Q: What does r2SCAN+rVV10 give for alpha-tin(II) selenide?
A: The electron band mass is 0.22 m_e.

Task: estimate the MACE-MPA-0 (machine-learned potential) result for Ni2Co3Nb in P4/mmm, No. 123.
Answer: bulk elastic modulus 202 GPa

Task: estimate the MS2 result for SnP2O6F2 in P-3.
Answer: computed Eg 5.19 eV

Task: estimate the PBEsol result for Fe7GaN2 in P4/mmm.
Answer: E_form -0.20 eV atom⁻¹

Task: estimate the PBEsol result for ZnPb2Ge2O7 in P-42_1m, No. 113.
Answer: optical transition energy (median) 6.806 eV

Q: What does optB88-vdW give for BiNb2S6 in C2/m, No. 12?
A: The density of electronic states g(E) within roughly 0.2 eV on either side of the Fermi level is 0.170 states/eV per atom.

Q: What does HSE06 give for HfSi3C4 in Amm2 (Imm2 order with 42% unlike pairs)?
A: The computed Eg is 1.85 eV.

Task: estimate the PBEsol result for NaRb2SbO4 in I-4, No. 82.
Answer: atomic volume 19.7 Å^3/atom

Task: estimate the PBEsol result for Mg4Zn2S3Te3 in P3m1.
Answer: harmonic mean of the directional hole effective masses 0.361 m_e, Voigt–Reuss–Hill shear modulus 17.61 GPa, E_VRH 47.21 GPa, elastic constant C11 82.28 GPa and elastic constant C12 37.91 GPa

Task: estimate the MACE-MPA-0 (machine-learned potential) result for Cu3Pd5 in P4/mmm, No. 123 (lattice parameters set to Au5Cu3 values).
Answer: elastic constant C44 56.41 GPa, Poisson's ratio from the Hill-averaged bulk and shear moduli 0.324, longitudinal sound velocity vl (polycrystalline) 3.586 km/s, polycrystalline transverse sound velocity 1.829 km/s and Debye temperature from elastic wave velocities 242.8 K

Q: What does PBEsol give for AlPd7Ge2 in I4/mmm, No. 139?
A: The atomic volume is 15.3 Å^3/atom.

Task: estimate the r2SCAN result for Al2ScLaO6 in Imm2, No. 44 (ε_biax = +1.6% in the (001) plane, all other strains zero).
Answer: harmonic mean of the directional hole effective masses 1.186 m_e, strain energy 6.930 meV per atom and ⟨σ∥⟩ (tension positive) 6.955 GPa

Task: estimate the SevenNet-0 (machine-learned potential) result for HfCdCu2Se4 in Ama2, No. 40.
Answer: bulk elastic modulus 39 GPa

Q: What does HSE06 give for ScSbIn2O6 in R3, No. 146 (remark: doubtful: it includes the strain energy of another functional's geometry)?
A: The E_form is -1.96 eV atom⁻¹.

Task: estimate the CHGNet 0.3.0 (machine-learned potential) result for Al3TiHf4 in Fmmm, No. 69 (ε_biax = +4.5% in the (001) plane, all other strains zero).
Answer: strain energy 48.68 meV per atom and ⟨σ∥⟩ (tension positive) 8.174 GPa

Q: What does PBEsol give for BaSiN2 in I-42d, No. 122 (remark: without LO-TO splitting)?
A: The maximum zone-center phonon frequency (no LO-TO splitting) is 966 cm⁻¹.

Task: estimate the PET-OMAD-S+D3(BJ) (machine-learned potential) result for carbon dioxide in P4_2/mnm, No. 136.
Answer: atomic volume 14.8 Å^3/atom
In the lab, CO2 (Pa-3) shows a volume of 14.82 Å³/atom (150 K, diffraction).

Q: What does HSE06+BSE give for W2AlInO8 in P-3m1, No. 164?
A: The binding energy of the lowest zero-momentum exciton is 1.820 eV, the excitation energy of the lowest-lying bright excitonic state is 4.348 eV, the strong optical absorption onset E_onset at 10 μm⁻¹ is 4.220 eV, the R at 589 nm is 10.55 % and the refractive index at a wavelength of 589 nm is 1.962.

Task: estimate the rVV10 result for C4N5S3 in P-1, No. 2 (P = 1.5 GPa).
Answer: atomic volume 12.7 Å^3/atom
Experiment gives C4N5S3 (P-1) at ambient pressure a volume of 14.26 Å³/atom (293 K, diffraction).

Q: What does M05-2X give for La2PbI2 in R-3m?
A: The strong optical absorption onset E_onset at 10 μm⁻¹ is 3.012 eV, the R at 589 nm is 22.57 %, the refractive index at a wavelength of 589 nm is 2.810, the k at 589 nm is 0.000, the refractive index at a wavelength of 193 nm is 2.554 and the k at 193 nm is 1.440.

Q: What does SevenNet-0 (machine-learned potential) give for MgBaSbH in P4/nmm, No. 129?
A: The Voigt–Reuss–Hill shear modulus is 14.77 GPa, the E_VRH is 38.08 GPa, the elastic constant C11 is 73.25 GPa, the elastic constant C12 is 28.17 GPa, the elastic constant C13 is 25.94 GPa and the elastic constant C33 is 23.79 GPa.

Q: What does BEEF-vdW give for V7Ni in I4/mmm?
A: The density of electronic states g(E) within roughly 0.2 eV on either side of the Fermi level is 1.036 states/eV per atom.

Q: What does HSE06 give for GaInPAs in Pmm2, No. 25 (ε_biax = +1.6% in the (001) plane)?
A: The atomic volume is 24.6 Å^3/atom.

Q: What does PBEsol give for MnFe2Pd2Ni7 in Pmm2 (-1.5% biaxial strain in the (001) plane)?
A: The atomic volume is 11.3 Å^3/atom.

Task: estimate the HSE06 result for β-Li3TaO4 in C2/c (-1% uniaxial strain along [100]).
Answer: unit-cell edge length a 8.409 Å, cell parameter along the b axis 8.533 Å, cell length c 9.282 Å, calculated density 5.939 g/cm³, ⟨dNN⟩ 1.974 Å and d_min(Li–first shell) 2.030 Å
When Li3TaO4 (C2/c) is measured, a = 8.508, b = 8.516, c = 9.338 Å (diffraction, on the paper's own axes).

Q: What does PBEsol give for Ni4Co3 in I4/mmm, No. 139 (+2.4% [001] uniaxial strain)?
A: The atomic volume is 10.4 Å^3/atom.

Q: What does optPBE-vdW give for Zn2Au2Ba3P4 in P-3m1, No. 164?
A: The atomic volume is 25.0 Å^3/atom.

Q: What does r2SCAN give for Fe6PtNi in Fm-3m?
A: The total magnetic moment per atom is 2.25 μ_B/atom.

Q: What does B3PW91 give for BaSrTiS4 in I4mm (on the lattice of BaSrZrS4)?
A: The computed Eg is 1.13 eV.

Task: estimate the r2SCAN result for Na6CdSn2 in C2/m (-2% biaxial strain in the (100) plane).
Answer: density of electronic states g(E) within roughly 0.2 eV on either side of the Fermi level 0.100 states/eV per atom, strain energy 3.628 meV per atom and ⟨σ∥⟩ (tension positive) -0.875 GPa

Q: What does r2SCAN give for Ru3Ta in Pm-3m, No. 221?
A: The elastic constant C44 is 184.6 GPa, the Poisson's ratio from the Hill-averaged bulk and shear moduli is 0.301, the longitudinal sound velocity vl (polycrystalline) is 5.898 km/s, the polycrystalline transverse sound velocity is 3.149 km/s and the Debye temperature from elastic wave velocities is 429.4 K.

Q: What does PBEsol give for Al4CuNiRh2 in Amm2, No. 38 (P = 10 GPa)?
A: The density of electronic states g(E) within roughly 0.2 eV on either side of the Fermi level is 0.364 states/eV per atom.